V2W [I4/mmm], (001) surface | DFT-r2SCAN | work function φ 3.74 eV
TiAlO3 [#155] | DFT-r2SCAN | V/N 9.5 Å^3/atom
AlRhF6 [Imma] | DFT-r2SCAN | density 3.27 g/cc | energy above the lowest-energy combination of other phases 42 meV per atom | crystal binding energy relative to isolated atoms 4.59 eV atom⁻¹
IrY [Cmcm, orthorhombic] | DFT-r2SCAN | V/N 21.7 Å^3/atom [lab value: IrY (Pm-3m): volume 19.65 Å³/atom (diffraction)]
cesium tetragermanate [P6$_3$/m, hexagonal] | DFT-r2SCAN | self-trapping energy for holes 0.75 eV | hole polaron level depth (ε$_{pol}$ − E$_{VBM}$) 2.22 eV
MgNiZrTi3O10 [P2/m], (011) surface, slab: large | the study of adsorption in HSE06 (starting from r2SCAN's structures) | ΔE$_{ads}$(OH) at the HSE06 level 1.41 eV
K2BaGe4B14N14 [P1] | DFT-HSE06 | calculated E$_g$ (with SOC) 1.81 eV
AlPd$_5$Te [P4/mmm, tetragonal] | DFT-r2SCAN | elastic shear modulus 46 GPa | Young's modulus E 123 GPa